Computed values

compound, space group, system, measured, theory, result
Sc2Fe3Ga4, Fmmm, (001) surface, -, r2SCAN, surface energy per unit area 0.94 J m⁻²
ScCsSe2, R-3m, "temperature: 600, doping: 21", -, scattering in proportion to the density of states in r2SCAN, Seebeck coefficient α with DOS-proportional scattering at an n-type doping level of 10²¹ cm⁻³ and 600 K -43 μV/K; thermoelectric power for 10²¹ holes/cm³ at 600 K assuming a relaxation time inversely proportional to the density of states 22 μV/K
Pd2BeS3, I-4m2, -, -, r2SCAN, ΔHf -0.70 eV atom⁻¹
MoNb2TaS2, P4mm, -, -, PBEsol, mean atomic volume 16.1 Å³/atom
Zn2AuInSn2Te8, C2/m, -, -, r2SCAN+rVV10, ΔHf -0.21 eV atom⁻¹
CaK2Te2, I41/acd, -, -, r2SCAN+rVV10, mass density 2.97 g/cm³; energy above the convex hull of competing phases 86 meV per atom; atomization energy per atom 3.22 eV atom⁻¹
PbP2S6, Fdd2, -, -, r2SCAN+rVV10, ΔHf -0.33 eV atom⁻¹
NiO2, Pnma, -, -, r2SCAN+U, mean atomic volume 9.0 Å³/atom
SnNa4GeBr2Cl6, P1, -, -, G0W0 from r2SCAN (with r2SCAN's spin-orbit coupling added), theoretical spin-orbit-corrected G0W0 minimum direct gap 4.69 eV; smallest vertical gap minus band gap by single-shot GW including spin-orbit effects 0.07 eV
TiRh2MgO6, R3, -, -, r2SCAN+U, fully quasiharmonic direction-averaged coefficient of linear thermal expansion at room temperature (r²SCAN+U) 5.5 ppm/K; fraction of the positive contribution to thermal expansion canceled by modes with negative Grüneisen parameters at room temperature (r2SCAN+U) 2 %
SOF2, P21, "scheme: MBD, parts: molecules", -, HSE06+TS (on r2SCAN+D3's structures), TS-corrected HSE06 lattice energy E_latt 27.8 kJ mol⁻¹
In2ZnSe4, I-4, -, volume 26.60 Å³/atom (diffraction), r2SCAN+rVV10, mean atomic volume 26.8 Å³/atom